DFT results

(001)-oriented orthorhombic Mo6Ti surface (Fmmm, no. 69), t_film = 15.4 Å; r2SCAN; E_vac − EF: 4.56 eV
monoclinic HfGeN2O (Cc, no. 9); MACE-MPA-0 (machine-learned potential); bulk modulus: 44 GPa
(110)-oriented super-Cmcm indium monoantimonide surface, t_film = 4.3 Å; PBEsol (remark: doubtful: the cells may differ in a second way, such as a distortion that only some of them made, so their differences needn't come from the stated change); E_vac − EF: 4.66 eV [observed: InSb (F-43m): work function = 4.75 eV (single crystal, (110) face, n-type)]
rhombohedral IrCo3Ag4Te8 (R-3m, no. 166); MACE-MPA-0 (machine-learned potential); second-order elastic constant C44: 8.80 GPa; maximum phonon frequency at Γ (simulation cell): 245.8 cm-1; Poisson's ratio (Voigt–Reuss–Hill average): 0.356
FeIn2S4 (I-42m), neutral S interstitial, 35-atom cell, from the pure elements; r2SCAN; formation energy: 1.68 eV
cubic SnCoFe2 (F-43m, no. 216); PBEsol; N(E) within ~0.4 eV of EF: 0.736 states/eV per atom; spin polarization ratio near the Fermi energy: -23.24 %; maximum spin magnetic moment on a single atom: 2.727 μB
orthorhombic Pd2Ca2Si (Fdd2, no. 43), neutral vacancy on the Si sublattice, 30-atom supercell, referenced to the pure elements; r2SCAN; formation energy: 2.50 eV
Ag2HgI4 (I-42m), (101) surface, 5.7 Å film; GW (G0W0 from PBE); theoretical energy band gap: 4.09 eV [observed: Ag2HgI4 (I-4): band gap = 2.45 eV (nanostructure, diffuse reflectance)]
monoclinic AgAu3La4 (Pm, no. 6), Cd replacing Ag, sublattice concentration 1/4; HSE06; N(E) within ~0.4 eV of EF: 0.699 states/eV per atom
triclinic PbCuAsO4 (P-1, no. 2); HSE06; theoretical energy band gap: 3.29 eV
(10-11)-oriented rhombohedral ZnCu6 surface (R-3, no. 148), t_film = 8.5 Å; r2SCAN+D3(BJ); surface formation energy: 2.42 J m⁻²
(010)-oriented monoclinic BiY6Se5 surface (C2/m, no. 12), t_film = 6.1 Å; HISS; E_vac − EF: 2.69 eV